Computed values

formula  space group  case  theory  average volume per atom [Å³/atom]  experimental value
CoInSn2  P-6m2  -  MACE-MPA-0 (machine-learned potential)  22.4  -
Br2Cu3O4Sr2  I4/mmm  uniaxial [001] strain of +0.5%  DFT (PBEsol)  18.1  unstrained Br2Cu3O4Sr2 (I4/mmm): volume 18.22 Å³/atom (diffraction)
beta-tridymite O2Si  P63/mmc  under biaxial strain of -3% in the (11-20) plane  PBE+D3(BJ)  16.7  unstrained O2Si (P63/mmc): volume 15.23 Å³/atom (diffraction)
ZrTiNb2N4  R3m  -1% biaxial strain in the (0001) plane  r2SCAN meta-GGA  10.6  -